We ran rigid-ion Morse (force field) on Ni2ZrTiO6 (space group #146) (remark: without LO-TO splitting) and found that its highest phonon wavenumber at q = 0 (without LO–TO splitting) is 800 1/cm. We ran DFT-PBEsol on GeSiC2 (space group P3m1) (remark: without LO-TO splitting) and found that its highest phonon wavenumber at q = 0 (without LO–TO splitting) is 854 1/cm. When GeCo (space group #221) is calculated with DFT-PBE (remark: without LO-TO splitting), the highest phonon wavenumber at q = 0 (without LO–TO splitting) is 167 1/cm. We ran DFT-PBEsol on LaYAl2O6 (space group P-3m1) (remark: without LO-TO splitting) and found that its highest phonon wavenumber at q = 0 (without LO–TO splitting) is 874 1/cm. We ran PET-MAD-S 1.6 (machine-learned potential) on R8 Ge (space group #148) (remark: without LO-TO splitting) and found that its highest phonon wavenumber at q = 0 (without LO–TO splitting) is 262 1/cm. As measured, Ge (diamond cubic, Fd-3m) has a highest zone-centre phonon of 300.5 cm⁻¹ (300 K, micro-Raman spectroscopy). We ran GFN1-xTB (tight binding) on cubic BAs (-2.4% biaxial strain in the (001) plane, other dimensions held) (remark: without LO-TO splitting) and found that its highest phonon wavenumber at q = 0 (without LO–TO splitting) is 751 1/cm. In experiments on unstrained BAs (zinc blende, F-43m), the highest zone-centre phonon is 697.7 cm⁻¹ (single crystal, Raman spectroscopy). We ran rev-vdW-DF2 on 1T-HfS2 (space group #164) (remark: without LO-TO splitting) and found that its highest phonon wavenumber at q = 0 (without LO–TO splitting) is 329 1/cm. Experiment gives it a highest zone-centre phonon of 338 cm⁻¹ (Raman at room temperature). We ran PET-OMat-S (machine-learned potential) on PbBi (space group #225) (remark: without LO-TO splitting) and found that its highest phonon wavenumber at q = 0 (without LO–TO splitting) is 59 1/cm. When GeSiO4 (space group Cmmm) (+1.12% shear strain between [001] and [100]) is calculated with MACE-MPA-0+D3(BJ) (machine-learned potential) (remark: without LO-TO splitting), the highest phonon wavenumber at q = 0 (without LO–TO splitting) is 879 1/cm. When Sn5Ge4Si (space group #160) is calculated with GFN1-xTB (tight binding) (remark: without LO-TO splitting), the highest phonon wavenumber at q = 0 (without LO–TO splitting) is 358 1/cm. When GeSi3 (space group #31) (+3% biaxial strain in the (010) plane, other dimensions held) is calculated with SevenNet-l3i5 (machine-learned potential) (remark: without LO-TO splitting), the highest phonon wavenumber at q = 0 (without LO–TO splitting) is 413 1/cm. As measured, Si0.75Ge0.25 (diamond-type random alloy, Fd-3m) has a highest zone-centre phonon of 502 cm⁻¹ (film, 300 K, Raman scattering). We ran DFT-PBEsol on wurtzite BeO (space group #186) (-1% biaxial strain in the (0001) plane) (remark: without LO-TO splitting) and found that its highest phonon wavenumber at q = 0 (without LO–TO splitting) is 885 1/cm. As measured, unstrained BeO (bromellite, P63mc) has a highest zone-centre phonon of 1097 cm⁻¹ (Raman). We ran DFT-r2SCAN on In2AsP (space group #115) (-1.2% biaxial strain in the (001) plane) (remark: without LO-TO splitting) and found that its highest phonon wavenumber at q = 0 (without LO–TO splitting) is 304 1/cm. When Cs2RbInF6 (space group #225) is calculated with DFT-PBE (remark: without LO-TO splitting), the highest phonon wavenumber at q = 0 (without LO–TO splitting) is 469 1/cm. We ran DFT-PBEsol on w-BN (space group P63mc) (-3% uniaxial strain along [11-20]) (remark: without LO-TO splitting) and found that its highest phonon wavenumber at q = 0 (without LO–TO splitting) is 1136 1/cm. As measured, unstrained BN (hexagonal, AA' stacking, P63/mmc) has a highest zone-centre phonon of 1366 cm⁻¹ (Raman spectroscopy). We ran DFT-PBE on GaSb (+0.8% uniaxial strain along [001]) (remark: without LO-TO splitting) and found that its highest phonon wavenumber at q = 0 (without LO–TO splitting) is 216 1/cm. In experiments on GaSb (F-43m), the highest zone-centre phonon is 226 cm⁻¹ (by Raman scattering, on a bulk sample). When willemite-II Si3N4 is calculated with DFT-r2SCAN (remark: without LO-TO splitting), the highest phonon wavenumber at q = 0 (without LO–TO splitting) is 945 1/cm. When Si3N4 (P63/m) is measured, the highest zone-centre phonon is 1047 cm⁻¹ (Raman). We ran PET-MAD-S 1.6 (machine-learned potential) on B2NP (space group #160) (+0.8% biaxial strain in the (11-20) plane) (remark: without LO-TO splitting) and found that its highest phonon wavenumber at q = 0 (without LO–TO splitting) is 994 1/cm. When PtLi3Sn4 (space group P2/m) is calculated with PET-OMAD-S (machine-learned potential) (remark: doubtful: it relaxed to a cell whose proportions differ from the given one's by over 8%; without LO-TO splitting), the highest phonon wavenumber at q = 0 (without LO–TO splitting) is 434 1/cm. When SnGe3 (space group #164) (-0.8% biaxial strain in the (0001) plane) is calculated with PET-OMat-S (machine-learned potential) (remark: without LO-TO splitting), the highest phonon wavenumber at q = 0 (without LO–TO splitting) is 262 1/cm. We ran DFT-PBEsol on Ba3ZrHf2O9 (space group #123) (+0.5% biaxial strain in the (001) plane) (remark: without LO-TO splitting) and found that its highest phonon wavenumber at q = 0 (without LO–TO splitting) is 741 1/cm. When Ag3In (space group P-3m1) (-2.4% biaxial strain in the (0001) plane) is calculated with PET-OMat-S (machine-learned potential) (remark: without LO-TO splitting), the highest phonon wavenumber at q = 0 (without LO–TO splitting) is 153 1/cm. We ran DFT-PBEsol on Ag2GaAlS4 (space group #82) (+2.4% biaxial strain in the (001) plane) (remark: without LO-TO splitting) and found that its highest phonon wavenumber at q = 0 (without LO–TO splitting) is 424 1/cm. When B2 RuHf is calculated with DFT (LDA) (remark: without LO-TO splitting), the highest phonon wavenumber at q = 0 (without LO–TO splitting) is 174 1/cm. We ran PET-MAD-S 1.6 (machine-learned potential) on WO3 (space group #221) (-3% uniaxial strain along [111]) (remark: without LO-TO splitting) and found that its highest phonon wavenumber at q = 0 (without LO–TO splitting) is 583 1/cm. We ran PET-MAD-S 1.6 (machine-learned potential) on rock-salt ScN (space group Fm-3m) (remark: without LO-TO splitting) and found that its highest phonon wavenumber at q = 0 (without LO–TO splitting) is 364 1/cm. In the lab, ScN (Fm-3m) shows a highest zone-centre phonon of 340.7 cm⁻¹ (film, spectroscopic ellipsometry). When In3PAs2 (space group #156) is calculated with GFN1-xTB (tight binding) (remark: without LO-TO splitting), the highest phonon wavenumber at q = 0 (without LO–TO splitting) is 332 1/cm. We ran SevenNet-l3i5 (machine-learned potential) on NbSi2O6 (space group #21) (remark: without LO-TO splitting) and found that its highest phonon wavenumber at q = 0 (without LO–TO splitting) is 1098 1/cm. When Cd2PCl (space group #156) is calculated with DFT-PBEsol (remark: without LO-TO splitting), the highest phonon wavenumber at q = 0 (without LO–TO splitting) is 298 1/cm. We ran vdW-DF-cx on a nanosheet of PbFI (-1.5% biaxial strain in its plane) (remark: without LO-TO splitting) and found that its highest phonon wavenumber at q = 0 (without LO–TO splitting) is 341 1/cm. When MgS (space group #186) is calculated with DFT-r2SCAN (remark: without LO-TO splitting), the highest phonon wavenumber at q = 0 (without LO–TO splitting) is 404 1/cm. Experimentally, MgS (Fm-3m) has a highest zone-centre phonon of 240 cm⁻¹ (infrared spectroscopy). We ran SevenNet-l3i5 (machine-learned potential) on Ni3Pd (space group Pmmn) (remark: without LO-TO splitting) and found that its highest phonon wavenumber at q = 0 (without LO–TO splitting) is 262 1/cm.